[DFT-LDA] ZnSiO3 ilmenite: average volume per atom = 8.7 Å^3/atom [expt.: ZnSiO3 (C2/c): volume 11.05 Å³/atom (diffraction)]
[GGA-PBEsol] InN, (0001) in-plane biaxial strain of +3.6%: B0 = 109 GPa [expt.: unstrained InN (wurtzite, P63mc): bulk modulus 125 GPa (X-ray diffraction)]